Computed values

Formula & Symmetry & System & Functional & Remark & V/N [Å³/atom] & measured \\
\hline
Ga5InP3As3 & P3m1 & at 4.5 GPa & PBE & - & 22 & - \\
Pb2HfSnO6 & I4mm & - & r2SCAN & - & 14 & - \\
TaSiC2 & P3m1 & - & PBEsol & - & 12 & - \\
zinc-blende TaN & F-43m & - & PBEsol & - & 13 & TaN (P6/mmm): volume 11.31 Å³/atom (diffraction) \\
AuPdSb & P4/nmm & - & PBEsol & - & 21 & - \\
half-Heusler FeTaSb & F-43m & - & PBEsol & - & 17 & - \\
InCuNi & P3m1 & - & PBEsol & - & 15 & - \\
SbGa3P4 & R3m & - & SevenNet-0 (machine-learned potential) & - & 23 & - \\
MnFe6Co & P4/mmm & P4/mmm order with 0% unlike pairs & r2SCAN+rVV10 & doubtful & 12 & - \\
Pt2SnSe6 & P-3m1 & +2% uniaxial strain parallel to [0001] & PBE+D3(BJ) & - & 22 & - \\
CrTi6C4Al & P-6m2 & - & r2SCAN & - & 13 & - \\
CuMgNa4 & I422 & - & PET-OMAD-S (machine-learned potential) & - & 28 & - \\
Al3Ni3TaTi & R3m & - & EAM (force field) & - & 15 & - \\
InAl4P2As3 & R3m & +2% uniaxial strain along [0001] & PET-OMAD-S (machine-learned potential) & - & 23 & - \\
TiZrHfN3 & Imm2 & -0.75% biaxial strain parallel to (001) & PBEsol & - & 11 & - \\
Ru3Ga4 & C2/m & - & PBEsol & - & 16 & - \\
MoP & P63/mmc & - & PBEsol & - & 14 & MoP (P-6m2): volume 14.35 Å³/atom (diffraction) \\
InCuI4 & P-3m1 & +2.4% biaxial strain parallel to (0001) & PBE+D3(BJ) & - & 32 & - \\
B2 CoGa & Pm-3m & -2.4% uniaxial strain along [110] & AM05 & - & 11 & unstrained CoGa (Pm-3m): volume 11.92 Å³/atom (diffraction) \\
hexagonal BN & - & - & LDA & - & 9 & volume 9.04 Å³/atom (diffraction) \\
AgNa5Te3 & P-62m & - & r2SCAN & - & 33 & - \\
PtAu & R-3m & -1.6% biaxial strain in the (0001) plane & EAM (force field) & - & 17 & - \\
ZrSiC2 & P63mc & - & PET-OMat-S+D3(BJ) (machine-learned potential) & - & 13 & - \\
MoW3S3Se5 & P3m1 & -3.6% biaxial strain parallel to (0001) & CHGNet 0.3.0+D3(BJ) (machine-learned potential) & - & 18 & - \\
LiMgH2 & P4/mmm & at 10 GPa & r2SCAN+D3(BJ) & - & 10 & - \\
ordered Ga0.5Al0.5As & P3m1 & - & PW91 & - & 24 & - \\
Sc2AlTiO6 & R32 & - & PBE & - & 12 & - \\
ordered InP0.8As0.2 & R3m & - & GFN1-xTB (tight binding) & - & 27 & - \\
GaSc2N3 & P-3m1 & - & AM05 & - & 11 & - \\
NaCl-type BaS & - & +1.5% biaxial strain parallel to (001) & WC & - & 33 & unstrained BaS (Fm-3m): volume 32.58 Å³/atom (diffraction) \\
NbSi3CGe3 & R3m & - & r2SCAN & - & 18 & - \\
MoMnSi2 & P21 & - & MACE-MPA-0 (machine-learned potential) & - & 14 & - \\